Simulation summary

## orthorhombic Co2Pt2Ni (No. 44), -0.75% biaxial strain in the (001) plane
EAM (force field) results
mean atomic volume: 12 A^3/atom

## β-BeO
PET-MAD-S 1.6 (machine-learned potential) results
mean atomic volume: 7 A^3/atom
lab value: volume 6.97 Å³/atom (diffraction)

## tetragonal In2AlSe4 (No. 82)
PET-OMat-S (machine-learned potential) results
mean atomic volume: 31 A^3/atom

## MgZnPbTiO6 (R3)
DFT (PBEsol) results
mean atomic volume: 11 A^3/atom

## triclinic ordered NiBr0.5Cl1.5 (No. 1), P1 order with 36% unlike pairs
rVV10 results
remark: doubtful: it relaxed to a cell whose proportions differ from the given one's by over 8%
mean atomic volume: 22 A^3/atom

## hexagonal SiHF3 (No. 173), at 8 GPa
r2SCAN+rVV10 results
mean atomic volume: 10 A^3/atom

## L12 FePt3 (Pm-3m), at 7.5 GPa
MACE-MPA-0 (machine-learned potential) results
remark: not the ground state
mean atomic volume: 15 A^3/atom
lab value: FePt3 (Pm-3m) at ambient pressure: volume 14.42 Å³/atom (diffraction)

## SiCl2F3I (Cmce), at 0.5 GPa
r2SCAN+D3(BJ) results
mean atomic volume: 22 A^3/atom